Formula, Space group, Functional, Result, measured
NbPdP8, "C2, No. 5", r2SCAN, density 4.22 g/cc; formation energy with respect to competing phases 139 meV/atom; atomisation energy per atom 4.00 eV atom⁻¹; N(EF) 0.44 per eV per atom, -
potassium germanium bromide (KGeBr3), "P2_13, No. 198", r2SCAN, density 3.08 g/cc; formation energy with respect to competing phases 19 meV/atom; atomisation energy per atom 2.90 eV atom⁻¹, -
Fe3O4, Imma, r²SCAN+U, E_f -1.65 eV atom⁻¹, "Fe3O4 (magnetite, α, Fd-3m): formation enthalpy = -1118.4 kJ/mol (298 K)"
orthorhombic yttrium chromite, -, PBE+U, E_f -3.14 eV atom⁻¹, -
Mg3SbN, "Pm-3m, No. 221", HSE06, calculated direct band gap 1.56 eV, "Mg3SbN (Pm-3m): smallest direct gap = 1.3 eV (film, 295 K, optical absorption onset)"
lead iodide (PbI2), "C2, No. 5", PBE, E_f -0.59 eV atom⁻¹, "PbI2 (trigonal, P-3m1): formation enthalpy = -175.5 kJ/mol (298 K)"
CuZnO2, "P4_2/mmc, No. 131", r2SCAN, E_f -1.14 eV atom⁻¹, -
TaNF, "I4/m, No. 87", r2SCAN, magnetization M 0.00 μB per atom, -
BaAg2TiSe4, "Ama2, No. 40", r2SCAN, E_f -1.11 eV atom⁻¹, -
Mg5Cd4Bi6, "C2/m, No. 12", r2SCAN, magnetization M 0.00 μB per atom, -
Li4Ti3O8, "C2, No. 5", r2SCAN, E_f -2.92 eV atom⁻¹, -
HgB2S4, I-4, HSE06, calculated direct band gap 3.12 eV, -
ScVAs, I4/mmm, r2SCAN, E_f -0.99 eV atom⁻¹, -
CuFeF6, R-3, PBE, density 3.57 g/cc; formation energy with respect to competing phases -38 meV/atom; atomisation energy per atom 3.75 eV atom⁻¹; N(EF) 0.07 per eV per atom, -
Rb2CoI4, "I-42m, No. 121", r²SCAN+U+rVV10, E_f -1.09 eV atom⁻¹, -
LaMgPdHg, "Cmc2_1, No. 36", PBE, density 8.30 g/cc; formation energy with respect to competing phases 22 meV/atom; atomisation energy per atom 3.03 eV atom⁻¹; N(EF) 0.47 per eV per atom, -